{"compound": "AgAuO", "space_group": "P4/mmm", "system": "at 2.5 GPa", "method": "DFT (r2SCAN)", "lowest optical phonon at the zone centre (negative if imaginary) [cm⁻¹]": -35.31}
{"compound": "ordered Sn₀.₁₂₅Si₀.₈₇₅", "space_group": "R3m", "method": "DFT (PBEsol)", "volume [Å³ per atom]": 21.6}
{"compound": "NbTiMoN3", "space_group": "Amm2", "system": "-0.8% biaxial strain in the (001) plane", "method": "PET-OMat-S (machine-learned potential)", "volume [Å³ per atom]": 10.2}
{"compound": "HgZn3S4", "space_group": "Pm", "system": "+3% biaxial strain in the (010) plane", "method": "Stillinger-Weber (force field)", "remark": "without LO-TO splitting", "top optical phonon [cm⁻¹]": 450}
{"compound": "La₂NiSnO₆", "space_group": "P4/mmm", "system": "on the lattice of La2NiGeO6", "method": "DFT (PBEsol)", "remark": "doubtful", "largest spin moment on one atom [μB]": 0.403}
{"compound": "HfFe₂", "space_group": "Fd3̄m", "method": "DFT (PBEsol)", "energy of formation [eV per atom]": -0.37}
{"compound": "ordered AlAs₀.₅P₀.₅", "space_group": "R3m", "method": "DFT (LDA)", "volume [Å³ per atom]": 21.3}
{"compound": "PdPt₃Ge₂Si₂", "space_group": "Pm", "system": "-1.2% biaxial strain in the (001) plane", "method": "DFT (PBE)", "longest distance from Si to its first shell of neighbours [Å]": 2.937, "strain normal to the (001) plane [%]": 1.273}
{"compound": "Na3AlP2", "space_group": "C2/c", "system": "-4.5% biaxial strain in the (001) plane", "method": "DFT (r2SCAN)", "lattice constant a [Å]": 8.933, "lattice constant b [Å]": 12.58, "lattice constant c [Å]": 6.192, "density [g/cm³]": 2.091, "mean distance to the nearest neighbour [Å]": 2.578, "shortest distance from Al to its first shell of neighbours [Å]": 2.394, "experimental value": "unstrained Na3AlP2 (orthorhombic, Ibam): density 1.94 g/cm³ (X-ray density)"}
{"compound": "K2SnGeBr6", "space_group": "Pm", "method": "DFT (r2SCAN)", "remark": "doubtful", "mean electron mass [electron masses]": 0.70}
{"compound": "Li₂SbVO₆", "space_group": "R3̄", "method": "DFT (PBE)", "mean electron mass [electron masses]": 1.20}
{"compound": "Cs₂PbZnBr₆", "space_group": "Pmm2", "system": "at 2 GPa", "method": "DFT (LDA)", "longest distance from Cs to its first shell of neighbours [Å]": 3.897, "change in volume [%]": -6.539}
{"compound": "W₂MoN₃", "space_group": "Imm2", "system": "+2.4% biaxial strain in the (001) plane, other dimensions held", "method": "DFT (PBEsol)", "density of states within about 0.4 eV of the Fermi level [states/eV per atom]": 0.566, "energy relative to the unstrained cell [meV/atom]": 32.29, "mean in-plane stress, positive in tension [GPa]": 20.41}
{"compound": "1T-PtSe₂", "system": "-1% uniaxial strain along [1-100]", "method": "optB88-vdW", "remark": "doubtful: it relaxed to a cell whose proportions differ from the given one's by over 8%", "density of states within about 0.2 eV of the Fermi level [states/eV per atom]": 0.170, "energy relative to the unstrained cell [meV/atom]": 0.733, "uniaxial stress, positive in tension [GPa]": -1.151}
{"compound": "RbInClBr", "space_group": "P4mm", "method": "MACE-MPA-0 (machine-learned potential)", "remark": "without LO-TO splitting", "top optical phonon [cm⁻¹]": 112}
{"compound": "KSr₂V₃O₁₀", "space_group": "P4/mmm", "method": "DFT (r2SCAN)", "calculated gap between filled and empty bands at the mesh's k-points, which can be wider than the band gap (0 if under 0.1 eV) [eV]": 0.25}
{"compound": "HfSe2", "system": "sheet, on the lattice of HfS2", "method": "HSEsol", "calculated band gap [eV]": 0.83}
{"compound": "Lu₂CH₂", "space_group": "I4̄m2", "method": "DFT (PBEsol)", "volume [Å³ per atom]": 19.3}
{"compound": "Na₂WO₄", "space_group": "Fd3̄m", "system": "+1.6% biaxial strain in the (001) plane", "method": "DFT (PBEsol)", "hole mass (harmonic mean over directions) [m_e]": 4.149, "energy relative to the unstrained cell [meV/atom]": 2.431, "mean in-plane stress, positive in tension [GPa]": 1.705}
{"compound": "ordered W₀.₄Mo₀.₆", "space_group": "C2/m", "system": "+1.5% uniaxial strain along [100]", "method": "DFT (PBE)", "density of states within about 0.2 eV of the Fermi level [states/eV per atom]": 0.548}
{"compound": "KV₄Mn₃O₁₂", "space_group": "P1", "method": "PBE+U", "net moment [μB per atom]": 0.90}
{"compound": "K₄Pd₃AuPb₄", "space_group": "C222", "method": "SevenNet-0 (machine-learned potential)", "volume [Å³ per atom]": 27.2}
{"compound": "HfSiO₄", "space_group": "Cmmm", "method": "MACE-MPA-0+D3(BJ) (machine-learned potential)", "volume [Å³ per atom]": 10.0, "experimental value": "HfSiO4 (I41/amd): volume 10.73 Å³/atom (diffraction)"}
{"compound": "SmPtSi₃", "space_group": "I4mm", "system": "-1.5% biaxial strain in the (001) plane, other dimensions held", "method": "DFT (PBE)", "density of states within about 0.2 eV of the Fermi level [states/eV per atom]": 1.712, "spin polarisation near the Fermi level [%]": 84.01, "largest spin moment on one atom [μB]": 5.383, "energy relative to the unstrained cell [meV/atom]": 6.336, "mean in-plane stress, positive in tension [GPa]": -3.798}